## CoCu (C2/m), (100) surface, 8.1 Å film
AM05 results
density of states N(E) averaged over approximately E_F ± 0.2 eV: 0.958 states/eV per atom
electron spin polarization in an energy window around E_F: -61.65 %
largest atomic spin magnetic moment: 1.631 μ_B

## TiMoCo(010) surface (No. 46), 5.8 Å film
r2SCAN results
density of states N(E) averaged over approximately E_F ± 0.2 eV: 1.371 states/eV per atom

## rock-salt PbSe, phosphorus at the selenium position, 1 in 16
PBEsol results
a-axis length: 6.072 Å
⟨d⟩ from the doped site to its 6 NNs: 2.922 Å
relative change in volume per atom: -1.285 %

## FeB-type YPt
LDA results
density of states N(E) averaged over approximately E_F ± 0.2 eV: 0.576 states/eV per atom

## c-BP(110) surface, 8.0 Å film
WC results
remark: doubtful: it includes the strain energy of another functional's geometry
E_surf: 2.16 J/m^2

## TaW2MoSe8 (No. 25), neutral tungsten vacancy (site 2 of 2), 24-atom cell
PBE+D3(BJ) results
mean radial displacement of the defect's first coordination shell (positive outward): -0.038 Å
maximum change in position of a host atom: 0.046 Å

## PtAgCuZn(110) surface (No. 25), 11.2 Å film
PET-MAD-S 1.6 (machine-learned potential) results
E_surf: 1.14 J/m^2

## FeNiB2 (Pmn21), S substituting for B (next to 2 B, 3 Fe and 4 Ni), 1 in 16
PBE results
density of states N(E) averaged over approximately E_F ± 0.4 eV: 0.515 states/eV per atom

## hexagonal perovskite RbNiCl3, lithium at the nickel position, 1 in 6
revPBE results
total magnetic moment per cell: 9 μ_B
largest atomic spin magnetic moment: 1.315 μ_B

## WNbS2Se2 (No. 156), neutral selenium vacancy (next to 3 Nb), 24-atom cell
PBE+D3(BJ) results
density of states N(E) averaged over approximately E_F ± 0.4 eV: 0.264 states/eV per atom

## PdAuSn8 (No. 21)
MACE-MPA-0 (machine-learned potential) results
atomic volume: 25.4 Å³ per atom

## full-Heusler NbFe2Al (Fm-3m)
PBEsol results
calculated smallest direct gap: 0.227 eV

## Ba2TiO4(001) surface (No. 139), 13.5 Å film
PBE results
E_vac − E_CBM: 1.39 eV

## B4N3P (No. 166), 2D form, 5 layers
PET-MAD-S 1.6+D3(BJ) (machine-learned potential) results
energy of cleavage: 0.29 J/m^2

## chalcopyrite AgInTe2
LDA results
c44: 21.80 GPa
Voigt-Reuss-Hill Poisson ratio ν_VRH: 0.358
speed of sound (longitudinal, polycrystalline): 3.376 km s⁻¹
v_t (polycrystal): 1.588 km s⁻¹
Debye temperature derived from elastic moduli: 167.6 K
expt.: longitudinal speed of sound 3.159 km/s (diamond-like, ceramic, ultrasonic resonance interference), transverse speed of sound 1.516 km/s (diamond-like, ceramic, ultrasonic resonance interference), Debye temperature 156 K (chalcopyrite, calorimetric, 0 K value, low-temperature specific heat)

## chalcopyrite CdSiAs2(110) surface (No. 122), 6.3 Å film
LDA results
E_surf: 0.75 J/m^2

## GeBi2Sb2Te7 (P3m1), neutral Sb-on-Ge antisite, 48-atom cell, from the pure elements
LDA results
remark: doubtful: it includes the strain energy of another functional's geometry
E_form: 0.16 eV

## beta-quartz GeO2
r2SCAN results
atomic volume: 16.4 Å³ per atom
expt.: GeO2 (P42/mnm): volume 9.20 Å³/atom (diffraction)

## VPt3Se8 (No. 164), 2D form, 1 layer
PBE+D3(BJ) results
net spin moment: 0.08 μB/atom

## ordered MnSe0.5Te0.5 (No. 160)
PBEsol results
remark: not the ground state
atomic volume: 27.0 Å³ per atom

## ScGaTa2O8 (Cm)
SevenNet-0 (machine-learned potential) results
Debye temperature derived from elastic moduli: 350.6 K

## orthorhombic MgSiN2(010) surface (No. 33), 9.7 Å film
HSE06@PBE results
E_vac − E_CBM: 2.25 eV

## LaAlH6 (No. 166), neutral lanthanum vacancy, 64-atom cell, from the pure elements
PET-OMat-S (machine-learned potential) results
E_form: 8.56 eV

## MoFePt2 (No. 123)
PBEsol results
B_0: 261 GPa

## famatinite-type Cu3AsSe4, zinc at the copper position (site 2 of 2), 16.7% Zn
PBE results
a-axis length: 5.690 Å
unit-cell parameter c: 11.25 Å
⟨d⟩ from the doped site to its 4 NNs: 2.500 Å
relative change in volume per atom: 2.406 %

## ZnO (P42/mnm), (100) surface, 8.3 Å film
r2SCAN results
E_surf: 0.76 J/m^2

## Ni3Al5 (No. 12), gallium at the aluminum position (next to 7 Al and 5 Ni), 1 in 20
PBE results
remark: doubtful: it includes the strain energy of another functional's geometry
substitutional energy: 0.32 eV

## Ru3Ga(0001) surface (No. 194), 8.7 Å film
BLYP results
density of states N(E) averaged over approximately E_F ± 0.2 eV: 1.412 states/eV per atom
electron spin polarization in an energy window around E_F: 2.58 %
largest atomic spin magnetic moment: 0.213 μ_B

## TaW(100) surface (No. 65), 9.6 Å film
PBE results
density of states N(E) averaged over approximately E_F ± 0.2 eV: 1.215 states/eV per atom

## zinc-blende BeS
r2SCAN results
a-axis length: 4.873 Å
volumetric mass density: 2.358 g/cm³
mean nearest-neighbor separation: 2.110 Å
smallest interatomic separation: 2.110 Å
expt.: a = 4.863 Å (zinc blende, 298 K, X-ray diffraction), density 2.36 g/cm³ (ZnS type)

## NbMoS2Se2 (P-6m2), Sb substituting for Mo, 1 in 4
GFN1-xTB (tight binding) results
remark: doubtful: it relaxed to a cell whose proportions differ from the given one's by over 8%
density of states N(E) averaged over approximately E_F ± 0.4 eV: 0.761 states/eV per atom

## TiNiSi(110) surface (No. 216), 5.9 Å film
PBE results
work function φ: 4.16 eV